With PBE+D3(BJ), we obtain for a thin (110)-oriented layer of BiGa (about 11 Å thick, with As for the outermost Bi) (remark: doubtful) a density of states within about 0.2 eV of the Fermi energy of 0.066 states/eV per atom. With SevenNet-l3i5 (machine-learned potential), we obtain for a (010)-oriented GaSiTi2 surface in #26 (15.3 Å film) a surface energy γ of 1.89 J/m². With PBE0@PBE, we obtain for an ultrathin sheet of In2Te5 in #36 (2 layers) a calculated band-gap energy of 2.17 eV. Calculations on neutral antisite selenium on the sulfur sublattice in CdMgSSe in #156 (36-atom cell, from the pure elements) with r2SCAN+D3(BJ)-ATM yield a defect formation enthalpy ΔH_f of 0.36 eV. Calculations on bismuth substituting for tin in Se4SnZr in #10 (1 in 4) with LDA (remark: doubtful) yield a density of states within about 0.4 eV of the Fermi energy of 0.284 states/eV per atom. With r2SCAN, we obtain for a (11-20)-oriented CuLiS surface in #194 (9.7 Å film) an E_vac − E_CBM of 3.11 eV. Calculations on the (110) surface of chalcopyrite ZnSnP2 in I-42d (4.0 Å film) with HSE06@PBE yield a calculated band-gap energy of 1.84 eV. When bulk ZnSnP2 (I-42d) is measured, the band gap is 1.66 eV (298 K, direct). Calculations on neutral antisite sulfur on the molybdenum sublattice (next to 6 Se) in MoSSe in #164 (36-atom cell) with r2SCAN+D3(BJ) yield an avg. 1NN radial relaxation around the defect (+ outward, − inward) of 0.132 Å and a largest host-atom relaxation distance of 0.230 Å. Calculations on a (010)-oriented AlGa2P3 surface in #44 (17.5 Å film) with PBE0@PBE yield an ionization energy of 6.28 eV. With r2SCAN, we obtain for NNaO2 in #44 a calculated band-gap energy of 2.78 eV. Experimentally, NNaO2 (Imm2) has an optical gap of 3.14 eV (single crystal, 298 K, approximate, optical absorption edge). With r2SCAN, we obtain for the neutral zirconium vacancy (site 3 of 3) in Al6OZr10 in #162 (34-atom cell) a density of states within about 0.4 eV of the Fermi energy of 0.819 states/eV per atom. Calculations on CNbSiW in #25 with PBEsol yield a density of states within about 0.4 eV of the Fermi energy of 0.438 states/eV per atom, a VRH shear modulus G of 93.17 GPa, a modulus of elasticity (Hill average) of 247.3 GPa and a VRH Poisson's ratio of 0.327. Calculations on chromium substituting for iron in Al3Co4Fe in #229 (1 in 4) with r2SCAN yield a density of states within about 0.4 eV of the Fermi energy of 0.396 states/eV per atom, a spin polarisation near the Fermi level of 48.23 %, a net μ_spin per cell of 18.04 μ_B and a max. atomic spin moment m_s of 2.885 μ_B. Calculations on a (10-10)-oriented InN surface (9.3 Å film) with HSE06 yield an E_vac − E_CBM of 4.73 eV. Experimentally, InN (P63mc) has an electron affinity of 5.8 eV. Calculations on a (100)-oriented orthorhombic N2SiZn surface (13.1 Å film) with HSE06@PBE yield a calculated band-gap energy of 3.53 eV. With PBEsol, we obtain for a (001)-oriented LiNiO2 surface in #141 (4.2 Å film) a calculated band-gap energy of 0.00 eV. In the lab, bulk LiNiO2 (R-3m) shows a band gap of 0.4 eV (powder).